Calculated properties

## orthorhombic TiNiSi (Pnma)
DFT (PBE) results
max. atomic spin moment m_s: 0.000 Bohr magnetons

## LuCoMnSi2 (I-4m2), fixed PrCoMnSi2 cell
LAK results
near-Fermi-level density of states (DOS, window half-width ≈ 0.2 eV): 0.418 states/eV per atom
degree of spin polarisation around E_F: 34.55 %
max. atomic spin moment m_s: 3.092 Bohr magnetons

## ordered Ba0.5Sr0.5VO3 (P4/mmm)
DFT (PBEsol) results
a: 3.869 angstrom
c: 7.710 angstrom
mass density: 6.083 g/cc
average nearest-neighbour interatomic distance: 2.077 angstrom

## ordered CdSe0.375Te0.625 (Pm), uniaxial strain ∥ [010]: -1.2%
DFT (PBE) results
average volume per atom: 34 Å³/atom

## TiSi (Cmmm), (010)-plane biaxial strain: -1.6%
DFT (PBEsol) results
maximum distance from Si to its first-shell neighbors: 2.808 angstrom
strain along the (010) plane normal: 2.376 %

## Mg2TiGeO6 (R3)
DFT (PBEsol) results
theoretical E_g^dir: 3.211 eV

## MgHgCrF6 (P4_2nm)
PBE+U results
magnetic moment: 0.4 μB/atom

## RuCo7 (Amm2)
DFT (PBE) results
near-Fermi-level density of states (DOS, window half-width ≈ 0.2 eV): 1.093 states/eV per atom
degree of spin polarisation around E_F: -32.13 %
max. atomic spin moment m_s: 1.663 Bohr magnetons

## Co3NiCu4 (C2), -0.5% biaxial strain in the (100) plane
DFT (PBEsol) results
near-Fermi-level density of states (DOS, window half-width ≈ 0.2 eV): 1.038 states/eV per atom
degree of spin polarisation around E_F: -68.10 %
max. atomic spin moment m_s: 1.565 Bohr magnetons
energy relative to the unstrained structure: 0.741 meV/atom
mean in-plane normal stress in the tension-positive convention: -2.087 GPa

## Mg2TlInH6 (P4/mmm), (100)-plane biaxial strain: +3.6%
DFT (PBE) results
energy relative to the unstrained structure: 6.410 meV/atom
mean in-plane normal stress in the tension-positive convention: 2.212 GPa

## NbP (I4_1md), (001)-plane biaxial strain: -1%
DFT (PBEsol) results
frequency of the lowest Γ-point optical mode (negative values denote imaginary frequencies): 188.1 cm^-1

## ordered W0.5Mo0.5O3 (Cmm2)
vdW-DF-cx results
theoretical E_gap: 1.1 eV

## CuSbTe2 (R3m)
PET-OMAD-S (machine-learned potential) results
remark: without LO-TO splitting
ω_max(Γ): 214 cm^-1

## NbN (Fm-3m)
DFT (PBEsol) results
near-Fermi-level density of states (DOS, window half-width ≈ 0.2 eV): 0.463 states/eV per atom
Fermi velocity averaged over the Fermi surface: 8.410 10⁵ m/s

## YNbO4 (P2/c)
DFT (PBEsol) results
remark: doubtful: it includes the strain energy of another functional's geometry
formation energy from the elements: -3.3 eV/atom

## Ca2TiVO6 (P4/mmm)
PET-OMat-S (machine-learned potential) results
elastic stiffness c44: 84.00 GPa

## WC (R3m), (0001)-plane biaxial strain: -3.6%
vdW-DF-C09 results
near-Fermi-level density of states (DOS, window half-width ≈ 0.2 eV): 0.359 states/eV per atom
Fermi velocity averaged over the Fermi surface: 4.539 10⁵ m/s
energy relative to the unstrained structure: 64.08 meV/atom
mean in-plane normal stress in the tension-positive convention: -29.52 GPa

## MnNb2O6 (P42/mnm), +1.6% uniaxial strain along [110]
DFT (PBEsol) results
magnetic moment: 0.6 μB/atom

## InS, two-dimensional crystal, -1.6% in-plane uniaxial strain perpendicular to the shortest lattice vector
PBE+D2 results
m_e*: 0.25 m_e

## Mo3Ru6Co (P3m1), (0001)-plane biaxial strain: -1.5%
DFT (PBEsol) results
strain along the (0001) plane normal: 1.028 %

## Ti3Zn (Pm-3m), fixed Ti3Ag cell
DFT (PBEsol) results
average nearest-neighbour interatomic distance: 2.854 angstrom
average distance from the Zn site to its 12 nearest neighbors: 2.854 angstrom

## SnGe6C (P3m1)
DFT (PBE) results
formation energy from the elements: 0.4 eV/atom

## ordered Ga0.75Al0.25N (Pm), (001)-plane biaxial strain: -3%
DFT (PBE) results
theoretical E_gap: 2.4 eV
measured: Ga0.75Al0.25N (alloy, P63mc): band gap = 3.95 eV (film, 106 nm, 300 K, spectroscopic ellipsometry)

## ordered Mg0.75Zn0.25O (R-3m)
MACE-MPA-0 (machine-learned potential) results
formation energy from the elements: -2.5 eV/atom

## Bi2Te3 (R-3m), (0001)-plane biaxial strain: -1.6%
GFN1-xTB (tight binding) results
frequency of the lowest Γ-point optical mode (negative values denote imaginary frequencies): 45.22 cm^-1

## TaWCo6 (P4/mmm), -1.2% uniaxial strain along [110]
DFT (PBEsol) results
theoretical E_gap: 0.0 eV

## Mo (Im-3m)
DFT-LDA results
average volume per atom: 15 Å³/atom
measured: volume = 15.59 Å³/atom (diffraction)

## Ti5Mn4Bi4 (R3m)
DFT (PBE) results
formation energy from the elements: 0.1 eV/atom

## Ti2NbCN2 (P3m1)
DFT (PBE) results
near-Fermi-level density of states (DOS, window half-width ≈ 0.2 eV): 0.397 states/eV per atom
direction-averaged Drude plasma frequency: 6.088 eV
intraband plasma frequency ω_p (E ∥ ab): 6.130 eV
c-axis unscreened plasma energy: 6.001 eV
bulk resistivity × MFP, directional mean: 8.645 10⁻¹⁶ Ω m²
product of resistivity and electron mean free path in the ab plane: 8.498 10⁻¹⁶ Ω m²

## LiCo3Fe3Ge4 (R3m), (11-20)-plane biaxial strain: +0.5%
DFT (PBE) results
average volume per atom: 13 Å³/atom

## La3ScAl2O9 (P4/mmm)
PET-OMat-S (machine-learned potential) results
bulk modulus K: 177 GPa

## TiSSe, two-dimensional crystal, under an in-plane biaxial strain of +1%
DFT-LDA results
theoretical E_gap: 0.0 eV